First-principles data

With HISS, we obtain for the (1 0 1) surface of Ru5Hf4Y [P4/mmm] (thickness t = 12.7 Å) a N(E) within ~0.2 eV of E_F of 0.206 states/eV per atom. Calculations on Pt replacing Ga in GaTi2C MAX phase (1/8 substitution) with DFT-HSE06 yield a N(E) within ~0.4 eV of E_F of 0.358 states/eV per atom. Calculations on the (0 1 0) surface of InZn2Y8 [C2/m] (thickness t = 7.7 Å) with DFT-PBEsol yield a work function φ of 3.30 eV. Calculations on an isolated sheet of MoWTa2O11 [R3m] (1 layer thick) with TPSS yield an average electron effective mass of 0.61 m_0. With DFT-PBEsol, we obtain for Ru2CsAsP [Cmcm] a longitudinal sound velocity v_l (polycrystalline) of 3.590 km s⁻¹, a polycrystalline transverse sound velocity of 2.081 km s⁻¹ and a θ_D from elastic constants of 242.1 K. With TM, we obtain for the (110) surface of Heusler HfNi2Al [Fm-3m] (10.6 Å film) a work function φ of 4.19 eV. Calculations on the (11-20) surface of Al2Co2Ti [R3m] (thickness t = 5.5 Å) with DFT-r2SCAN (remark: doubtful: the cells may differ in a second way, such as a distortion that only some of them made, so their differences needn't come from the stated change) yield a N(E) within ~0.2 eV of E_F of 0.766 states/eV per atom, a near-E_F spin polarization of -16.24 % and a maximum atom-resolved spin moment of 1.403 μ_B. Calculations on Y4Zn2SnSiN8 [Cm] with DFT-r2SCAN yield an average electron effective mass of 0.27 m_0. With TASK, we obtain for SrCaTi2O6 [Pmc21] a computed widest DOS gap near the Fermi level E_F of 3.196 eV and a computed HOMO-LUMO energy gap ΔE_HL of 3.196 eV. Calculations on Ba3CaNi [R-3m] with HSE03 yield a N(E) within ~0.4 eV of E_F of 0.737 states/eV per atom. Calculations on NiTmSb [F-43m] with MS0 yield a N(E) within ~0.4 eV of E_F of 1.617 states/eV per atom, a near-E_F spin polarization of -87.44 % and a maximum atom-resolved spin moment of 1.718 μ_B. When CrAgP2S6 (P2/c) is measured, the volume is 20.32 Å³/atom (diffraction). With rVV10, we obtain for CrAgP2S6 [P2/c] (remark: not the ground state) a volume per atom of 20.8 Å³ per atom.